First-principles data

In the lab, Te (P3121) shows a band gap of 0.33 eV. Calculations on Te in Pm-3m, #221 with HSE06 yield a computed Eg of 0.0 eV.

Calculations on ordered W0.5Mo0.5S2 in R3m, #160 (biaxially strained by +2% in the (0001) plane) with PBE+D3(BJ) yield a strain perpendicular to the (0001) plane of -0.988 %.